Simulation summary

1. Ta-Ru compound Ta2Ru (P4/mmm): DFT-r2SCAN resistivity times mean free path, ρλ (along c) 26.55 10⁻¹⁶ Ω m², energy relative to the I4/mmm structure 21.09 meV/atom
2. lanthanum cobalt boride (LaCo2B2) (Fddd), on the lattice of YCo2B2: DFT-HSE06 computed band gap 0.00 eV [lab value: unstrained LaCo2B2 (I4/mmm): band gap 0 eV (metallic, no gap)]
3. Tl2PbI2Cl2 (Cm): MVS hole mass (harmonic mean over directions) 1.016 m_e
4. RuCu (Pmma): PBEsol+SOC (remark: doubtful) density of states within about 0.2 eV of the Fermi level 0.947 states/eV per atom
5. LuCoIrGe2 (I-4m2), -0.75% biaxial strain in the (001) plane: r²SCAN+SOC volume 16.0 Å³ per atom
6. Pb3STe2 (P-3m1): DFT-r2SCAN density 7.879 g/cm³, mean distance to the nearest neighbour 3.140 Å, lattice constant a 4.488 Å, lattice constant c 10.98 Å, mean distance from the Pb site to its first shell of neighbours 3.180 Å
7. aluminum indium nitride (Al3InN4) (P-43m): DFT-PBEsol volume 11.6 Å³ per atom
8. WC-type NbN (P-6m2), +2.4% shear strain between [11-20] and [0001]: optB88-vdW lowest optical phonon at the zone centre (negative if imaginary) 475.1 cm⁻¹
9. Pt-Cu compound Pt2Cu (C2/c): DFT-HSE06 volume 14.2 Å³ per atom
10. A15 Mo: DFT-PBEsol (remark: without LO-TO splitting) highest zone-center phonon frequency 280 cm⁻¹
11. VTa2Mo (P4/mmm): DFT-PBEsol bulk modulus 220 GPa
12. Ru-Co-Al compound Ru2CoAl3 (P-3m1): DFT-r2SCAN resistivity from phonons at 300 K (in the basal plane) 8.317 μΩ cm, resistivity from phonons at 300 K (along c) 8.748 μΩ cm, electron-phonon coupling constant λ 0.223, electrons' mean free path at 300 K 12.29 nm
13. magnesium cadmium oxide (MgCdO2) (R3m), +3.6% biaxial strain in the (0001) plane, other dimensions held: PET-OMat-S (machine-learned potential) energy relative to the unstrained cell 23.17 meV/atom, mean in-plane stress, positive in tension 6.627 GPa
14. CsZn4P3 (R-3m): PET-OMat-S+D3(BJ) (machine-learned potential) volume 20.9 Å³ per atom [lab value: CsZn4P3 (P4/mmm): volume 21.56 Å³/atom (200 K, diffraction)]
15. Ga3AlAsSb3 (Pmm2), +1.2% biaxial strain in the (100) plane: DFT-r2SCAN volume 27.8 Å³ per atom
16. Zr-V-Al compound Zr2VAl3 (R-3m), +2.4% uniaxial strain along [0001], other dimensions held: HSE12s density of states within about 0.2 eV of the Fermi level 0.424 states/eV per atom, spin polarisation near the Fermi level 23.65 %, largest spin moment on one atom 2.334 μB, energy relative to the unstrained cell 7.343 meV/atom, uniaxial stress, positive in tension 5.212 GPa
17. Ag4SnSb (P4/mmm), +0.5% biaxial strain in the (110) plane: PET-MAD-S 1.6 (machine-learned potential) volume 20.4 Å³ per atom
18. ZnSiO3 ilmenite, at 5 GPa: LDA (VWN) computed smallest direct gap 4.408 eV
19. Ti-Nb-In compound TiNb5In2 (I4/mmm): DFT-HSE06 density of states within about 0.2 eV of the Fermi level 0.507 states/eV per atom, shear modulus (Hill average) 64.40 GPa, Young's modulus (Hill average) 168.7 GPa, elastic constant C11 264.4 GPa, elastic constant C12 87.93 GPa, elastic constant C13 112.7 GPa
20. zinc-blende ZnO, -0.8% uniaxial strain along [110]: optB86b-vdW computed smallest direct gap 0.655 eV [lab value: unstrained ZnO (zinc blende, F-43m): band gap 3.27 eV]
21. famatinite-type Cu3AsSe4, +0.8% uniaxial strain along [001]: DFT-HSE06 (remark: doubtful) computed smallest direct gap 0.393 eV [lab value: unstrained Cu3AsSe4 (I-42m): band gap 0.88 eV (298 K)]
22. Ca-Mg-Cu compound Ca3MgCu2 (P4/mmm), -1% biaxial strain in the (100) plane: PET-OMat-S (machine-learned potential) (remark: without LO-TO splitting) highest zone-center phonon frequency 202 cm⁻¹
23. Mg-Pd-Tl compound Mg4PdTl (I422): DFT-HSE06 formation energy -0.27 eV per atom
24. tantalum niobium nitride (TaNb4N5) (Amm2), on the lattice of TaW4N5: AM05 density of states within about 0.2 eV of the Fermi level 0.099 states/eV per atom
25. Pb5S2Se3 (I4/mmm), -1.5% biaxial strain in the (001) plane: GW (G0W0@HSE06) computed band gap 0.69 eV
26. Ir-Cu compound IrCu5 (R32): optB88-vdW density of states within about 0.2 eV of the Fermi level 0.443 states/eV per atom
27. gallium aluminum nitride (GaAl2N3) (Imm2): DFT-HSE06 computed smallest direct gap 4.615 eV [lab value: GaAl2N3 (alloy, P63mc): band gap 4.87 eV (film, optical transmittance and reflectance)]
28. In5AsSb4 (Cm): DFT-HSE06 volume 33.6 Å³ per atom
29. skippenite (Bi2Se2Te) (R-3m), -0.75% biaxial strain in the (0001) plane: r²SCAN+D3(BJ) strain normal to the (0001) plane 0.854 %
30. MgHg4Se2Te3 (R3m): DFT-r2SCAN formation energy -0.37 eV per atom
31. Hf-Rh-Pt-In compound HfRhPtIn (I-4m2): PET-OMat-S (machine-learned potential) formation energy -0.79 eV per atom
32. Nb-Pd compound Nb5Pd (Cmmm), -1% biaxial strain in the (010) plane: optPBE-vdW density of states within about 0.2 eV of the Fermi level 0.912 states/eV per atom, energy relative to the unstrained cell 3.216 meV/atom, mean in-plane stress, positive in tension -2.527 GPa